| Formula | Space group | System | experiment | Functional | Mean atomic volume [Å³/atom] |
|---|---|---|---|---|---|
| TaVSi2As2 | P4mm | - | - | HSE | 15.0 |
| monoclinic Ti₄CoAl₃ | Cm | -0.5% (001) biaxial strain | - | r²SCAN | 15.3 |
| rhombohedral Pd₄CdO₈ | R3̄m | - | - | SevenNet-l3i5 (machine-learned potential) | 14.3 |
| Mn3NbZn8 | P3m1 | - | - | r²SCAN | 14.6 |
| cubic CsMnO₂ | Fd3̄m | - | - | DFT-LDA | 18.6 |
| γ′-TaCo₃ | - | uniaxial strain ε = +1.5% along [111] | unstrained TaCo3 (Pm-3m): volume = 12.36 Å³/atom (diffraction) | PET-OMAD-S (machine-learned potential) | 11.7 |
| orthorhombic Ir₂Pb | Pnma | - | - | GGA-PBEsol | 16.9 |
| CoAg6Al | P4/mmm | - | - | EAM (force field) | 16.2 |
| monoclinic C₁₆H₆S₆ | C2/c | pressure: 1 GPa | C16H6S6 (C2/c) at ambient pressure: volume = 12.73 Å³/atom (160 K, diffraction) | r2SCAN+D3(BJ) | 11.8 |
| Al3B4N4P3 | Imm2 | - | - | r2SCAN+rVV10 | 10.8 |
| rhombohedral Ba₂SrCu₃As₃ | R32 | - | - | r2SCAN+D3(BJ)-ATM | 23.8 |
| TaNb2MoW12 | Fmmm | at 16 GPa | - | r²SCAN | 15.4 |